First-principles data

HSE06 run on YPS (space group Fd-3m, #227) finished: calculated Eg = 6.67 eV
rVV10 run on C6H8N10O10 (space group P-1, #2) (remark: doubtful: the cell isn't fully relaxed) finished: directionally averaged hole effective mass (harmonic mean) = 2.719 m₀
r2SCAN run on BaSn3S4 (space group Cmmm, #65), using the BaPb3S4 cell parameters finished: average distance from each atom to its closest neighbor = 3.004 Å, mean distance d_avg of the 6 nearest atoms from the Sn site = 3.019 Å
HSE06 run on Ir3Fe3Cu2 (space group Cmmm, #65), (001)-plane biaxial strain: -3.6% (remark: doubtful) finished: average volume per atom = 12.7 Å3/atom
HSE06 run on Rb2PdH6 (space group Fm-3m, #225) finished: average volume per atom = 17.5 Å3/atom
r2SCAN run on AlSc4N5 (space group I4/m) finished: ΘD (elastic) = 923.4 K
DD-RSH-CAM run on CaMgSi2P4 (space group I-4, #82) finished: calculated direct band gap = 1.993 eV
HSE06+D3(BJ) run on W2VSnS8 (space group Imm2), -0.75% biaxial strain in the (010) plane finished: E_strain = 1.431 meV per atom, mean biaxial stress (tension positive) = -1.672 GPa
PBEsol run on NaCuPS4 (space group I-4) finished: electronic DOS in a window of about ±0.2 eV centered on the Fermi energy = 0.527 states/eV per atom, spin polarisation near the Fermi level = 1.38 %
HSE12 run on HfSn4S4Se6 (space group P3m1, #156) finished: calculated Eg = 1.48 eV
r2SCAN run on V3Pd2Pt (space group P4/mmm, #123), +2.4% axial strain along [110] at fixed cross-section finished: average distance from each atom to its closest neighbor = 2.705 Å, smallest first-neighbour distance of vanadium = 2.705 Å, longest V bond length in the first coordination shell = 2.751 Å
PBEsol run on ordered RuRhCuAl0.5Ga0.5 (space group P4mm, #99) finished: electronic DOS in a window of about ±0.2 eV centered on the Fermi energy = 1.255 states/eV per atom
HSE06+D3(BJ) run on C23H11F5O2S2 (space group P-1), at 0.5 GPa (remark: doubtful: the cell isn't fully relaxed) finished: calculated Eg = 2.40 eV
PET-OMat-S (machine-learned potential) run on LaPtGa3 (space group I4mm, #107) finished: E_form = -0.83 eV per atom
CAM-B3LYP+SOC run on ordered Sr0.5Ca0.5CrO4 (space group I-4m2, #119) finished: calculated Eg = 7.06 eV
HISS run on vanadium(II) selenide (space group P6_3/mmc, #194), +2.4% (10-10) biaxial strain, out-of-plane dimension fixed (remark: not the ground state) finished: net spin moment = 1.50 μB/atom
TM run on ordered Cd0.6Mg0.4Se0.8Te0.2 (space group Imm2, #44) finished: average volume per atom = 28.4 Å3/atom
HSEsol run on Mn3MoO6 (space group R-3, #148) finished: net spin moment = 1.50 μB/atom
r2SCAN run on InB4N5 (space group Imm2, #44) finished: average volume per atom = 7.4 Å3/atom
r2SCAN run on cesium tetrafluoroantimonate (space group C2, #5) finished: average volume per atom = 21.7 Å3/atom; vs measured: CsSbF4 (Pbam): volume 20.03 Å³/atom (diffraction)
PBEsol run on ordered Mg0.25Cd0.5Hg0.25Se (space group P3m1, #156) finished: Voigt–Reuss–Hill shear modulus = 14.37 GPa, Hill-averaged Young's modulus = 39.36 GPa, elastic stiffness constant C11 = 71.50 GPa, elastic stiffness constant C12 = 43.78 GPa, elastic stiffness constant C13 = 36.43 GPa
r2SCAN run on Lu2Mn2O3Se2 (space group I4/mmm, #139), using the Lu2Fe2O3Se2 cell parameters finished: calculated Eg = 0.00 eV
r2SCAN run on LaY2O4 (space group Cmcm, #63) finished: average volume per atom = 14.8 Å3/atom
r2SCAN run on In5GaSb5As (space group P3m1, #156), (0001)-plane biaxial strain: +0.75% finished: ε⊥ (normal to the (0001) plane) = -0.411 %
TPSS run on ordered Sn0.5Ge1.5C3 (space group I-4m2, #119) finished: E_form = 0.86 eV per atom
r2SCAN run on SnSi8C (space group R3m), at 9 GPa finished: electronic DOS in a window of about ±0.2 eV centered on the Fermi energy = 0.143 states/eV per atom
LDA run on Ge3Si (space group P21/m), +1% biaxial strain in the (001) plane (remark: doubtful: the gap is so narrow that the bands may be crossed or inverted) finished: calculated direct band gap = 0.017 eV
r2SCAN+SOC run on ordered YSi1.25Ge0.75 (space group C2, #5) (remark: doubtful: it includes the strain energy of another functional's geometry) finished: E_form = -0.56 eV per atom
HSE06 run on RuAgF6 (space group P-31c, #163) finished: maximum local spin moment = 1.895 μ_B
r2SCAN run on NbMoWPt2Si6 (space group P1, #1), ordered, space group P1, 0% unlike pairs finished: calculated Eg = 0.00 eV
r2SCAN run on ordered Cd0.2Hg0.8Se (space group I-4, #82) finished: average volume per atom = 29.5 Å3/atom
rVV10 run on C2H9N4O4P (space group Cc, #9) (remark: doubtful) finished: directionally averaged hole effective mass (harmonic mean) = 5.230 m₀